First-principles data

As measured, KNiF3 (Pm-3m) has an ordered moment of 1.9 μB (perovskite, for Ni, neutron diffraction). PBE gives cubic perovskite KNiF3 (Pm-3m) (remark: not the ground state) a largest spin moment on one atom of 1.742 μB. PBE predicts that a freestanding sheet of SnHfSe2S2 has a work function of 6.1 eV. Experiment gives YTaO4 (P2/c) a = 5.11, c = 5.292 Å (XRD, on the paper's own axes). Experiment gives YTaO4 (M' monoclinic, P2/c) a density of 7.55 g/cm³ (lightly doped phosphor). PBE gives M'-yttrium orthotantalate a lattice constant a of 5.144 Å, a lattice constant b of 5.535 Å, a lattice constant c of 5.326 Å, a density of 7.358 g/cm³, a mean distance to the nearest neighbour of 1.991 Å and a β of the conventional cell of 96.51 °. PBE gives Na5Cl3I2(100) surface (C2/m) (18.4 Å thin film) a surface energy of 0.2 J/m2. LDA predicts that substitutional Sb on the Te site in MoSeTe (P-6m2) (substituted fraction x = 1/8) (remark: doubtful: it includes the strain energy of another functional's geometry) has a substitution energy of 1.0 eV. r2SCAN predicts that TiNb4N5(110) surface (I4/mmm) (6.6 Å thin film) (remark: doubtful: it includes the strain energy of another functional's geometry) has a surface energy of 1.6 J/m2. r2SCAN predicts that Ba3SrNb2O9 (P-3m1) has a formation energy of -3.2 eV/atom. PBEsol+D3 predicts that the (10-11) surface of T2-MgAl2C2 (P-3m1) (10.5 Å film) has a computed band gap of 1.6 eV. r2SCAN predicts that the (001) surface of MoFe2B4 (Immm) (6.2 Å film) (remark: doubtful) has a work function of 4.3 eV. PBEsol predicts that Al7Ni (P-6m2) has a lattice constant a of 2.832 Å, a lattice constant c of 17.58 Å, a density of 3.367 g/cm³, a mean distance to the nearest neighbour of 2.686 Å and a shortest distance between two atoms of 2.447 Å. r2SCAN gives diiron arsenide (P-62m) a magnetic moment of 1.5 μB/atom. PBE predicts that ZrYbSi2(010) surface (Amm2) (4.1 Å thin film) has a work function of 3.6 eV. PBE predicts that a neutral O interstitial in AlGa2N3 (I-4m2) (30-atom simulation cell) has a largest shift of a host atom of 0.616 Å. PBE predicts that a neutral Mg vacancy in MgAl2 (Fd-3m) (48-atom cell, Mg-rich) (remark: doubtful: it includes the strain energy of another functional's geometry) has a formation energy of 1.2 eV. SCAN gives Mg2HfZrTi2O10 (Cm) a hole mass (harmonic mean over directions) of 3.080 m_e. PBE+D3(BJ) predicts that In4As2PSb (I-4) has a formation energy of -0.1 eV/atom. PBEsol predicts that Li3Sr (Fm-3m) has a density of states within about 0.4 eV of the Fermi level of 0.784 states/eV per atom, a shear modulus (Hill average) of 1.47 GPa, a Young's modulus (Hill average) of 4.25 GPa, a highest zone-centre vibration of the computed cell of 248.9 cm⁻¹, a resistivity times mean free path, ρλ (mean over directions) of 12.89 10⁻¹⁶ Ω m² and a Poisson's ratio (Hill average) of 0.446. PBEsol gives HgCd4SSe4 (Cm) a lattice constant a of 7.403 Å, a lattice constant b of 4.284 Å, a lattice constant c of 17.63 Å, a density of 5.987 g/cm³, a mean distance to the nearest neighbour of 2.605 Å and a mean distance from Cd to its 4 nearest neighbours of 2.614 Å. Experimentally, CdS (P63mc) has an electron affinity of 4.5 eV (approximate value). PBE predicts that the (110) surface plane of hawleyite (cadmium monosulfide) (8.4 Å thin film) has an electron affinity of 4.4 eV. PBE predicts that HfBaCCl (R3m) has a lattice constant a of 3.575 Å and a lattice constant c of 22.70 Å. optB88-vdW predicts that CdSnTe2 (R-3m) (remark: doubtful: it includes the strain energy of another functional's geometry) has a formation energy of -0.3 eV/atom. RPBE predicts that PtOsO4(010) surface (Cmmm) (12.9 Å thin film) has a density of states within about 0.2 eV of the Fermi level of 0.748 states/eV per atom. PBE gives a neutral Si vacancy in NiSi2 (Fm-3m) (24-atom cell) a mean outward shift of the defect site's first shell of neighbours of 0.046 Å and a largest shift of a host atom of 0.059 Å. HSE03 gives Mo3WS8 (Pmm2) a computed widest gap near the Fermi level of 1.269 eV and a computed gap between filled and empty levels of 1.269 eV.